DFT results

Within GFN1-xTB (tight binding), ordered In0.4Ga0.6P0.8As0.2 (Imm2, #44) (-0.8% (010) biaxial strain) is found to have an energy relative to the unstrained cell of 1.239 meV/atom and a mean in-plane stress, positive in tension of -1.054 GPa.
Within DFT (PBEsol), ordered FeSe0.5Te0.5 (P-6m2, #187) (ε_[1-100] = -1.5%, uniaxial) is found to have a computed band gap of 0.0 eV.
Within HSE06@PBE, AuRb (Pm-3m, #221) ((001) biaxial strain, ε∥ = +2.25%, ε⊥ = 0) is found to have a computed smallest direct gap of 2.142 eV.
LiBO2 (I-42d) was studied in DFT (PBE), where its volume equals 7 Å³ per atom. In experiments on LiBO2 (P21/c), the volume is 9.26 Å³/atom (diffraction).
InGaAl2AsP2Sb (Pm) was studied in DFT (PBEsol), where its shortest distance from Ga to its first shell of neighbours equals 2.374 Å and its longest distance from Ga to its first shell of neighbours equals 2.582 Å.
Al3NO3 (R-3m, #166) (+2% axial strain along [0001] at fixed cross-section) was studied in DFT (PBEsol), where its energy relative to the unstrained cell equals 5.132 meV/atom and its uniaxial stress, positive in tension equals 9.289 GPa.
Ti2NbMoS8 (C2/m) (-0.5% biaxial strain in the (100) plane) was studied in CHGNet 0.3.0 (machine-learned potential), where its energy relative to the unstrained cell equals 0.202 meV/atom and its mean in-plane stress, positive in tension equals -0.371 GPa.
Within rVV10, S2Se5TeTi3W (P3m1, #156) (under +1.5% shear between [1-100] and [0001]) is found to have a mean distance to the nearest neighbour of 2.561 Å, a shortest distance from Ti to its first shell of neighbours of 2.403 Å and a longest distance from Ti to its first shell of neighbours of 2.592 Å.
Within DFT (PBE), ordered Ba0.5Sr0.5Sb2O6 (P2/m, #10) (ε_[100] = +2.25%, uniaxial) is found to have a computed band gap of 2.9 eV.
CLaLuO (R3m, #160) (ε_[0001] = +1.5%, uniaxial) was studied in SevenNet-0 (machine-learned potential) (remark: without LO-TO splitting), where its highest zone-center phonon equals 495 cm⁻¹.
In3O6V (R3, #146) was studied in PBE+U, where its largest spin moment on one atom equals 1.859 μB.
Within HSE06 hybrid DFT, a sheet of Nb4Te3SSe4 (+3.2% uniaxial strain along a shortest lattice vector) (remark: doubtful: the step to a band edge, which was taken from another method's bands, may not hold here) is found to have a computed band gap of 0.0 eV.
cadmoselite (CdSe) (-0.75% (0001) biaxial strain) was studied in DFT (PBE), where its lowest optical phonon at the zone centre (negative if imaginary) equals 34.04 cm⁻¹.
Within DFT (PBEsol), rhombohedral double perovskite Ba2BiO6Ta is found to have a volume of 16 Å³ per atom.
Al2LaO6Sc (R32, #155) was studied in DFT (PBEsol), where its density equals 5.436 g/cm³, its mean distance to the nearest neighbour equals 1.958 Å, its lattice constant a equals 5.247 Å, its lattice constant c equals 12.83 Å and its mean distance from the Sc site to its 3 nearest neighbours equals 2.097 Å.
Within PET-OMAD-S (machine-learned potential), R8 Si (R-3) is found to have a shear modulus (Hill average) of 40.96 GPa, a Young's modulus (Hill average) of 105.4 GPa, an elastic constant C11 of 157.2 GPa, an elastic constant C12 of 56.09 GPa, an elastic constant C13 of 37.38 GPa and an elastic constant C33 of 166.0 GPa. Measurements on Si (Fd-3m) find a shear modulus of 67 GPa (polycrystal, 298 K) and a Young's modulus of 179 GPa.